{"formula": "α-molybdenum(IV) telluride", "case": "+2% strain applied along the [11-20] axis", "xc": "rev-vdW-DF2", "lowest optical phonon frequency at Γ (imaginary shown as negative) [1/cm]": 24.13, "mean phonon thermal conductivity κph at a temperature of 300 K [W/(m K)]": 15.59, "lattice thermal conductivity perpendicular to the c axis at 300 K [W/(m K)]": 22.25, "mean phonon thermal conductivity κph at 300 K, excluding phonon-isotope scattering [W/(m K)]": 16.57, "experiment": "unstrained MoTe2 (P63/mmc): thermal conductivity = 2.5 W/(m K) (single crystal, along c, 300 K, TDTR), thermal conductivity = 19 W/(m K) (single crystal, in the basal plane, 300 K, beam-offset TDTR)"}
{"formula": "SrMoAsO6", "sg": "P312, No. 149", "xc": "r2SCAN", "lowest optical phonon frequency at Γ (imaginary shown as negative) [1/cm]": 117.5}